{"formula": "D022 VAl3", "sg": "I4/mmm", "case": "+0.8% uniaxial strain along [100]", "xc": "LDA", "cell volume per atom [A^3/atom]": 14.1}
{"formula": "HfW2S2Se4", "sg": "No. 156", "xc": "r²SCAN+rVV10", "cell volume per atom [A^3/atom]": 21.1}
{"formula": "YNiNS", "sg": "No. 166", "xc": "HSE06+D3(BJ)", "cell volume per atom [A^3/atom]": 15.9}
{"formula": "Ti3GaB", "sg": "No. 221", "xc": "PBEsol", "cell volume per atom [A^3/atom]": 14.9}
{"formula": "Y3RuZn2", "sg": "No. 123", "xc": "vdW-DF3-opt2", "cell volume per atom [A^3/atom]": 21.1}
{"formula": "La2Mn2O3Se2", "sg": "No. 139", "xc": "PET-OMat-S (machine-learned potential)", "cell volume per atom [A^3/atom]": 18.5}
{"formula": "TaZnAl2", "sg": "No. 139", "xc": "PBEsol", "cell volume per atom [A^3/atom]": 15.5}
{"formula": "Pb4SnTe5", "sg": "No. 166", "xc": "r2SCAN", "cell volume per atom [A^3/atom]": 34.4}
{"formula": "TiMoRu6", "sg": "P4/mmm", "xc": "PBEsol", "cell volume per atom [A^3/atom]": 13.8}
{"formula": "Na2LaBiSe4", "sg": "P2/m", "xc": "SOGGA11", "cell volume per atom [A^3/atom]": 28.4}
{"formula": "ordered Mg0.5Zn0.5S", "sg": "No. 166", "xc": "N12", "cell volume per atom [A^3/atom]": 22.2}
{"formula": "BiNbO4", "sg": "No. 88", "xc": "PET-MAD-S 1.6 (machine-learned potential)", "cell volume per atom [A^3/atom]": 13.3, "experimental value": "BiNbO4 (P-1): volume = 13.55 Å³/atom (diffraction)"}
{"formula": "Cd2HgZn2S5", "sg": "R3m", "xc": "Stillinger-Weber (force field)", "cell volume per atom [A^3/atom]": 22.7}
{"formula": "Ru5PdSi4", "sg": "No. 123", "xc": "SevenNet-l3i5 (machine-learned potential)", "cell volume per atom [A^3/atom]": 13.1}
{"formula": "Na2Ga2O2SSe", "sg": "No. 6", "xc": "PBEsol", "cell volume per atom [A^3/atom]": 19.1}
{"formula": "zinc-blende GaN", "sg": "F-43m", "case": "at 6 GPa", "xc": "Tersoff (force field)", "cell volume per atom [A^3/atom]": 11.1, "experimental value": "GaN (P63mc) at ambient pressure: volume = 11.52 Å³/atom (diffraction)"}
{"formula": "CdZn2SeTe2", "sg": "P2", "case": "+1.2% uniaxial strain along [010]", "xc": "PET-OMAD-S (machine-learned potential)", "cell volume per atom [A^3/atom]": 25.2}
{"formula": "SnGeSi2O8", "sg": "Immm", "xc": "r2SCAN", "cell volume per atom [A^3/atom]": 9.2}
{"formula": "In3Sb2", "sg": "P-3m1", "xc": "PET-MAD-S 1.6 (machine-learned potential)", "cell volume per atom [A^3/atom]": 30.5}
{"formula": "ordered Ga0.5Al0.5P", "sg": "No. 156", "xc": "GFN1-xTB (tight binding)", "cell volume per atom [A^3/atom]": 21.9}
{"formula": "NbVC", "sg": "No. 122", "xc": "r²SCAN+SOC", "cell volume per atom [A^3/atom]": 12.7}
{"formula": "6H-SiC", "case": "under biaxial strain of -1% in the (10-10) plane", "xc": "GFN1-xTB (tight binding)", "cell volume per atom [A^3/atom]": 11.1, "experimental value": "unstrained SiC (6-layer polytype, P63mc): volume = 10.36 Å³/atom (diffraction)"}
{"formula": "ordered In0.5Ga0.5Sb0.75As0.25", "sg": "No. 5", "xc": "PET-MAD-S 1.6 (machine-learned potential)", "cell volume per atom [A^3/atom]": 30.1}
{"formula": "NiSn4", "sg": "I4/mmm", "case": "-1.2% biaxial strain in the (001) plane", "xc": "PBEsol", "cell volume per atom [A^3/atom]": 22.8}